First-principles data

## orthorhombic RbAsN2 [Cmce]
DFT-r2SCAN results
V/N: 17 Å³/atom

## Mg18Ti6O23 [Pmmm]
DFT-r2SCAN results
V/N: 10 Å³/atom

## orthorhombic intermetallic K3Cu2Au12 [Cmmm]
DFT-r2SCAN results
V/N: 21 Å³/atom

## trigonal intermetallic NiCu6Zn8 [P-3m1]
DFT-r2SCAN results
V/N: 12 Å³/atom

## Ti7Al13 [Pmmm]
DFT-r2SCAN results
V/N: 16 Å³/atom

## orthorhombic cadmium monouranate (CdUO4) [Cmmm]
DFT-r2SCAN results
V/N: 14 Å³/atom
observed: volume 14.09 Å³/atom (diffraction)

## Pd3Al4Ge [R3m]
DFT-r2SCAN results
V/N: 16 Å³/atom

## monoclinic GaCaGeN3 [Cc]
DFT-r2SCAN results
V/N: 13 Å³/atom

## triclinic lithium indium nitride Li6InN3 [P-1]
r²SCANh results
V/N: 11 Å³/atom

## cubic distrontium silicide [Fm-3m]
DFT-HSE06 results
V/N: 37 Å³/atom
observed: Sr2Si (Pnma): volume 33.35 Å³/atom (diffraction)

## Li3Cu2Al5Se4S6 [C222]
DFT-HSE06 results
V/N: 20 Å³/atom

## rhombohedral manganese aluminum arsenide MnAl2As3 [R3m]
DFT-r2SCAN results
V/N: 22 Å³/atom